Computed values

compound  space group  functional  remark  result  experimental value
tetragonal InSi₂TaO₈  #119  SevenNet-0 (machine-learned potential)  -  elastic tensor component C44 66.65 GPa; isotropic Poisson ratio (VRH) 0.331; isotropic aggregate VP 7.308 km/s; transverse acoustic velocity vT in polycrystalline form 3.674 km/s; Debye temperature ΘD from the average sound velocity 552.5 K  -
MgCd4O5  I-4m2  PET-OMat-S (machine-learned potential)  -  elastic tensor component C44 34.78 GPa  -
rhombohedral YTiO₃  #161  SevenNet-l3i5 (machine-learned potential)  -  elastic tensor component C44 50.49 GPa  -
cubic Al  #225  DFT-PBE  -  elastic tensor component C44 39.81 GPa  C44 28.3 GPa (fcc, single crystal)
hexagonal TlScS₂  #194  SevenNet-0 (machine-learned potential)  -  elastic tensor component C44 11.63 GPa; isotropic Poisson ratio (VRH) 0.320; isotropic aggregate VP 3.425 km/s; transverse acoustic velocity vT in polycrystalline form 1.761 km/s; Debye temperature ΘD from the average sound velocity 205.1 K  -
TaVN2  P-6  SevenNet-0 (machine-learned potential)  -  elastic tensor component C44 54.32 GPa  -
α-quartz SiO₂  -  CHGNet 0.3.0 (machine-learned potential)  -  elastic tensor component C44 43.40 GPa; isotropic Poisson ratio (VRH) 0.172; isotropic aggregate VP 6.297 km/s; transverse acoustic velocity vT in polycrystalline form 3.962 km/s; Debye temperature ΘD from the average sound velocity 541.1 K  C44 58.2 GPa (α quartz, single crystal), Poisson's ratio 0.08 (quartz), longitudinal speed of sound 5900 m/s (quartz), transverse speed of sound 4.09 km/s (295 K, Voigt-Reuss-Hill average of measured elastic constants), Debye temperature 567 K (from elastic constants, from Voigt-Reuss-Hill speeds of measured elastic constants)
B2 ScRu  #221  RPBE  -  elastic tensor component C44 41.37 GPa; isotropic Poisson ratio (VRH) 0.328; isotropic aggregate VP 5.295 km/s; transverse acoustic velocity vT in polycrystalline form 2.677 km/s; Debye temperature ΘD from the average sound velocity 347.8 K  -
InGaS3  R32  MACE-MPA-0 (machine-learned potential)  -  elastic tensor component C44 14.41 GPa; isotropic Poisson ratio (VRH) 0.378; isotropic aggregate VP 4.900 km/s; transverse acoustic velocity vT in polycrystalline form 2.170 km/s; Debye temperature ΘD from the average sound velocity 265.6 K  -
tetragonal In₅Sb₃As₂  #119  PET-OMat-S (machine-learned potential)  -  elastic tensor component C44 27.16 GPa; isotropic Poisson ratio (VRH) 0.290; empirically estimated Vickers hardness 3.077 GPa; isotropic aggregate VP 3.581 km/s; transverse acoustic velocity vT in polycrystalline form 1.948 km/s; Debye temperature ΘD from the average sound velocity 200.3 K  -
Ni3SO6  R3  MACE-MPA-0 (machine-learned potential)  not the ground state  elastic tensor component C44 82.45 GPa  -
rhombohedral ScGaP₂  #166  PET-MAD-S 1.6 (machine-learned potential)  -  elastic tensor component C44 17.09 GPa; isotropic Poisson ratio (VRH) 0.379; isotropic aggregate VP 5.798 km/s; transverse acoustic velocity vT in polycrystalline form 2.564 km/s; Debye temperature ΘD from the average sound velocity 328.9 K  -